Q: What does PBE give for the (010) facet of S3SeZn4 (space group Cm, no. 8) (7.8 Å thick film)?
A: The conduction band minimum below the vacuum level is 3.74 eV.

Task: estimate the HSE06@PBE result for the (11-20) facet of CdTe2Zn (space group P3m1, no. 156) (9.0 Å thick film).
Answer: conduction band minimum below the vacuum level 3.47 eV

Task: estimate the MACE-MPA-0 (machine-learned potential) result for Cu2NiSn (space group Ama2, no. 40).
Answer: frequency of the lowest Γ-point optical mode (negative values denote imaginary frequencies) 77.44 1/cm

Task: estimate the PBEsol+D3 result for the (010) facet of GeN4Si2 (space group P21/m, no. 11) (7.4 Å thick film) (remark: doubtful: it includes the strain energy of another functional's geometry).
Answer: surface energy 2.87 J m-2

Q: What does r2SCAN give for a substitutional B impurity at the C site (site 1 of 3) in C5Nb3W3 (space group Cm, no. 8) (20% B doping)?
A: The mean density of states in a window of roughly ±0.4 eV centred on EF is 0.371 states/eV per atom.

Task: estimate the LDA result for a neutral Ga vacancy (next to 1 Ga and 3 Se) in a sheet of Ga2SeS (36-atom cell) (remark: doubtful: the moment doesn't fit the electron count, so bands are partly filled on this k-mesh).
Answer: total magnetic moment per cell 0.888 Bohr magnetons and largest local magnetic moment (spin contribution) 0.276 Bohr magnetons

Task: estimate the PBE result for the (11-20) surface of Ge4Si3C (space group P3m1) (3.8 Å film).
Answer: conduction band minimum below the vacuum level 4.34 eV

Q: What does LDA give for the (110) facet of Al2MnNi (space group P4/mmm, no. 123) (7.8 Å thick film)?
A: The mean density of states in a window of roughly ±0.2 eV centred on EF is 0.575 states/eV per atom, the spin polarization around the Fermi energy is -18.75 % and the largest local magnetic moment (spin contribution) is 2.489 Bohr magnetons.

Q: What does LDA give for a 2D slab of alpha-germanium(II) selenide (space group Pnma, no. 62) (3 monolayers)?
A: The calculated min. direct gap is 0.590 eV.
In experiments on GeSe (Pnma), the smallest direct gap is 1.52 eV (nanostructure, 4 layers, diffuse reflectance).

Task: estimate the r2SCAN result for a substitutional B impurity at the Si site (site 1 of 2) in Ge5Si3Sn2 (space group I-4m2, no. 119) (substitution level 1/9) (remark: doubtful: it includes the strain energy of another functional's geometry).
Answer: energy of substitution 1.13 eV

Q: What does PET-OMat-S (machine-learned potential) give for C6MoTa5 (space group C2/m, no. 12)?
A: The volume is 11.1 Å³/atom.

Q: What does MACE-MPA-0+D3(BJ) (machine-learned potential) give for the (110) facet of AgNaO (space group I4/mmm, no. 139) (6.6 Å thick film)?
A: The surface energy is 0.55 J m-2.

Task: estimate the r2SCAN result for aluminum orthoniobate (AlNbO4) (space group Pbcn, no. 60).
Answer: cell length a 4.478 angstrom, b lattice parameter 11.30 angstrom and c-axis length 4.759 angstrom

Task: estimate the r2SCAN result for a neutral vacant W site in Ge2MoSi2W (space group Cmmm, no. 65) (cell size N_atoms = 36).
Answer: mean density of states in a window of roughly ±0.4 eV centred on EF 0.126 states/eV per atom

Q: What does PBE give for a 2D slab of SSeW (space group P-3m1, no. 164) (1L nanosheet)?
A: The calculated min. direct gap is 1.849 eV.
Experiment gives SSeW (alloy, P63/mmc) an optical gap of 1.77 eV (1 layer, micro-photoluminescence peak).

Q: What does PBE give for a substitutional Mg impurity at the Zn site in Ca2GeSi2Zn (space group Pmm2, no. 25) (substitution level 1/4)?
A: The mean density of states in a window of roughly ±0.4 eV centred on EF is 0.344 states/eV per atom.